PET-OMAD-S+D3(BJ) (machine-learned potential) gives trigonal In₆As₃Sb₂P (space group P31m) a volume per atom of 28.7 Å³/atom.
PBEsol gives rutile HfO2 (space group P42/mnm) a volume per atom of 12.5 Å³/atom. Measurements on HfO2 (P21/c) find a volume of 11.53 Å³/atom (diffraction).
PET-MAD-S 1.6+D3(BJ) (machine-learned potential) gives monoclinic ordered Sb₂S₁.₅Te₁.₅ (space group Cm) a volume per atom of 28.9 Å³/atom.
MACE-MPA-0 (machine-learned potential) predicts that cubic CoMn (space group Pm3̄m) has a volume per atom of 11.9 Å³/atom.
r²SCAN+D3(BJ)-ATM predicts that theta-aluminum oxide has a volume per atom of 9.3 Å³/atom. Measurements on it find a volume of 9.37 Å³/atom (diffraction).
PBEsol gives orthorhombic Mg₂Hg₂Se₃S (space group Fmm2) a volume per atom of 26.6 Å³/atom.
MACE-MPA-0 (machine-learned potential) predicts that hexagonal CoAg (space group P6̄m2) has a volume per atom of 14.7 Å³/atom.
WC gives NaSnBi2 (space group P4/mmm) a volume per atom of 28.9 Å³/atom.